Computed values

YbNi2SiGe [I4mm], +4.5% shear strain between [100] and [001]; DFT (r2SCAN); DOS near E_F (about ±0.2 eV) 0.580 states/eV per atom
CdZn3S4 [Pm], -1.6% biaxial strain in the (100) plane; PET-OMat-S (machine-learned potential); V/N 21.2 Å³ per atom
Sr2ScNbO6 [P4/mmm]; DFT-PBEsol; ΔH_f -3.16 eV per atom
AgCd2CCl [Imma], Cm site ordering; DFT (r2SCAN); V/N 18.5 Å³ per atom
ruthenium [Fm-3m]; DFT-PBE; V/N 13.9 Å³ per atom [experiment: Ru (P63/mmc): volume = 13.55 Å³/atom (diffraction)]
AgSbHf2O6 [R3], lattice fixed to that of AgSbTi2O6; DFT-PBE (remark: doubtful: the result may have an error that comes from the set-up or the analysis); average distance from the Hf site to its first coordination shell 2.028 Å
lonsdaleite (C) [P63/mmc]; PET-MAD-S 1.6+D3(BJ) (machine-learned potential); V/N 5.6 Å³ per atom [experiment: volume = 5.56 Å³/atom (diffraction)]
ZrVSe3Te, sheet; DFT (r2SCAN); DOS near E_F (about ±0.2 eV) 0.397 states/eV per atom; spin polarization near the Fermi level 65.23 %; maximum local spin moment 1.441 μ_B
LaZnGa [P-6m2]; DFT-PBEsol; ρ 6.803 g/cm3; average nearest-neighbour interatomic distance 2.799 Å; unit-cell parameter a 4.481 Å; length of lattice vector c 3.847 Å; ⟨d_NN⟩ (Zn site, 3-fold coordination) 2.587 Å
cubic vacancy-ordered double perovskite rubidium hexaiodostannate; hybrid DFT (HSE06); calculated E_g 0.91 eV
silver [Cmcm]; PET-OMat-S (machine-learned potential); V/N 18.8 Å³ per atom [experiment: Ag (Fm-3m): volume = 17.05 Å³/atom (293 K, diffraction)]
Cd2Sb2Te5 [P-3m1]; PET-OMat-S+D3(BJ) (machine-learned potential); G_H 19.90 GPa; modulus of elasticity (Hill average) 52.09 GPa; C11 80.20 GPa; C12 31.28 GPa; C13 35.34 GPa; C33 51.89 GPa
SbSeS [C2/m]; HSE06@PBE; calculated E_g 1.15 eV
BaB2ZrO6 [R-3], +1% (0001) biaxial strain; optB88-vdW; electron band mass 1.17 m₀
MgZn4CdSe6 [C2]; DFT-PBEsol; V/N 23.9 Å³ per atom
Zn2Ga2O5 [P63/mmc]; DFT (LDA); calculated E_g 1.15 eV
hexagonal gallium phosphide; LAK; electron band mass 0.21 m₀ [experiment: GaP (F-43m): electron mass = 0.25 m_e (n-type, cyclotron mass, B along [100], pulsed-field cyclotron resonance)]
WMoSe2Te2 [P3m1], at 1.5 GPa; PET-OMat-S+D3(BJ) (machine-learned potential); V/N 21.4 Å³ per atom
MgAl2CGe [P3m1], at 4.5 GPa; DFT-PBEsol; DOS near E_F (about ±0.2 eV) 0.196 states/eV per atom
AuCu3Sn4 [P2/m]; DFT-PBE; V/N 20.5 Å³ per atom
SiGe [Cm]; DFT-PBEsol; shortest Si–X distance (X any atom) 2.354 Å
Ga4Sb3P [P-43m], +1% equibiaxial strain in (001), other strain components zero; optB88-vdW; calculated E_g 0.00 eV
BeCd2S2Se [P3m1]; GW (G0W0 from PBE); calculated E_g 2.40 eV
NiBr2 [P-3m1]; DFT (LDA); maximum local spin moment 1.345 μ_B [experiment: NiBr2 (CdCl2 type, R-3m): ordered moment = 2 μB (for Ni)]
SrCd3F8 [Pm-3m], at 2 GPa; DFT-PBEsol; unit-cell parameter a 5.455 Å; ρ 5.902 g/cm3; average nearest-neighbour interatomic distance 2.349 Å; shortest F–X distance (X in the first shell) 2.342 Å; longest center-to-vertex distance in the F coordination polyhedron 2.800 Å; ΔV/V -1.900 %
HfZrSi2O8 [C222], +1% uniaxial deformation along [100]; DFT (r2SCAN); energy relative to the unstrained structure 0.690 meV per atom; axial stress under uniaxial loading (tensile positive) 1.953 GPa
CoTiSbO6 [P42nm]; PBE+U; unit-cell parameter a 4.653 Å; length of lattice vector c 9.180 Å
RuAg [Cmmm]; DFT-PBEsol; DOS near E_F (about ±0.2 eV) 1.331 states/eV per atom; average band velocity magnitude at E_F 3.593 10⁵ m/s; maximum local spin moment 0.425 μ_B
NiBi2PbO6 [R3]; DFT-PBEsol (remark: doubtful); hole effective mass (harmonic mean over directions) 1.633 m₀
W4S3Se5 [P3m1], -2% (0001) biaxial strain; r2SCAN+D3(BJ); electron band mass 0.47 m₀
t-hafnium oxide; DFT-PBE; ΔH_f -3.57 eV per atom [experiment: HfO2 (monoclinic, P21/c): formation enthalpy = -1144 kJ/mol, or -3.953 eV/atom]
Bi2CoAlO6 [P4/mmm]; DFT-PBE; ρ 9.087 g/cm3; average nearest-neighbour interatomic distance 2.050 Å; unit-cell parameter a 3.799 Å; length of lattice vector c 7.594 Å; ⟨d_NN⟩ (Co site, 6-fold coordination) 1.895 Å